Computed values

Task: estimate the PBE result for the (10-10) surface of B4 ZnO (thickness t = 5.7 Å).
Answer: γ_surf 0.78 J m⁻²

Q: What does PBEsol give for the (111) surface of beta-MgPd3 (Pm-3m) (thickness t = 6.8 Å)?
A: The workfunction is 4.75 eV.

Q: What does HSE06@PBE give for the (001) surface of ZnSnO3 (C2/m) (thickness t = 5.9 Å)?
A: The calculated energy gap is 3.55 eV.
Experiment gives bulk ZnSnO3 (R-3) a band gap of 3.7 eV (powder, optical absorption).

Q: What does PBEsol give for AgCuS (Pnma)?
A: The formation energy from the elements is -0.11 eV/atom.

Q: What does r²SCAN give for CrAs (Pnma)?
A: The magnetization M is 1.42 μB/atom.
When CrAs (zincblende, F-43m) is measured, the saturation moment per atom is 1.5 μB (film, 300 K, epitaxial on GaAs(001), field in plane, SQUID magnetometry).

Task: estimate the PBEsol result for the (110) surface of zinc-blende ZnSe (F-43m) (8.1 Å film).
Answer: γ_surf 0.41 J m⁻²
Experimentally, it has a surface energy of 0.6 J/m² ((110) face, fracture energy, fracture experiments).

Task: estimate the PBEsol result for a neutral vacancy on the Na sublattice in NaCrO2 (C2/m) (supercell of 32 atoms) (remark: doubtful).
Answer: total spin magnetic moment of the cell 0.048 μB and highest spin magnetic moment among all atomic sites 2.211 μB

Task: estimate the LDA result for an Al-for-Ge substitution in phenacite-type Ge3N4 (16.7% Al substitution) (remark: doubtful).
Answer: total spin magnetic moment of the cell 0.001 μB and highest spin magnetic moment among all atomic sites 0.069 μB

Task: estimate the PBEsol result for a neutral vacancy on the Mg sublattice (site 5 of 5) in Mg5ZnO6 (Cm) (supercell of 36 atoms).
Answer: avg. 1NN radial relaxation around the defect (+ outward, − inward) 0.183 angstrom and maximum displacement of a host atom from its unrelaxed position 0.199 angstrom

Task: estimate the RPBE result for the (001) surface of FeB-type TiSi (thickness t = 9.9 Å).
Answer: DOS near EF (about ±0.2 eV) 0.836 states/eV per atom

Q: What does PBE give for the (11-20) surface of Ga3P2Sb (P3m1) (thickness t = 4.0 Å)?
A: The valence band maximum below the vacuum level is 5.28 eV.

Task: estimate the PBEsol result for AgIn5S8 (F-43m).
Answer: DOS near EF (about ±0.4 eV) 0.035 states/eV per atom

Task: estimate the PBEsol result for a neutral Cd antisite on the Te site in wurtzite CdTe (P63mc) (supercell of 36 atoms) (remark: doubtful: a missing or small moment may come from starting with too little spin, or none).
Answer: total spin magnetic moment of the cell 0.000 μB and highest spin magnetic moment among all atomic sites 0.000 μB

Task: estimate the PET-OMat-S (machine-learned potential) result for a Pb-for-Sn substitution (8-fold site) in shandite-type Ni3Sn2S2 (sublattice concentration 1/8).
Answer: ΔE_sub 0.25 eV

Q: What does HSE06 give for the (100) surface of In3P2Sb (Imm2) (thickness t = 8.7 Å)?
A: The calculated min. direct gap is 1.712 eV.

Task: estimate the rev-vdW-DF2 result for an ultrathin sheet of GeSb2Te4 (R3m) (1L) (remark: doubtful).
Answer: electron affinity χ 4.38 eV

Q: What does SevenNet-0+D3(BJ) (machine-learned potential) give for Al3GaO6 (R3)?
A: The atomic volume is 8.9 A^3/atom.

Task: estimate the PBEsol result for Ca4InAuN2 (Amm2).
Answer: atomic volume 20.4 A^3/atom

Q: What does vdW-DF-cx give for a Si-for-Ga substitution (site 4 of 4) in Ga4TeSeS2 (P3m1) (sublattice concentration 1/16) (remark: doubtful: it includes the strain energy of another functional's geometry)?
A: The ΔE_sub is 1.41 eV.

Q: What does WC give for Nb2AsP (Pc)?
A: The calculated energy gap is 0.00 eV.

Q: What does PBEsol give for the (100) surface of Si2CN4 (Aea2) (8.3 Å film)?
A: The calculated min. direct gap is 3.688 eV.

Task: estimate the r²SCAN result for a Pb-for-Ga substitution (site 4 of 5) in Ga5AlSb6 (P3m1) (sublattice concentration 1/15) (remark: doubtful).
Answer: ΔE_sub 1.20 eV

Task: estimate the LDA result for Sn substituting for In (site 3 of 3) in Ag7In3 (P3m1) (11.1% Sn) (remark: doubtful).
Answer: DOS near EF (about ±0.4 eV) 0.337 states/eV per atom

Task: estimate the SevenNet-0 (machine-learned potential) result for Mg2Cd3Te5 (R3m).
Answer: atomic volume 35.6 A^3/atom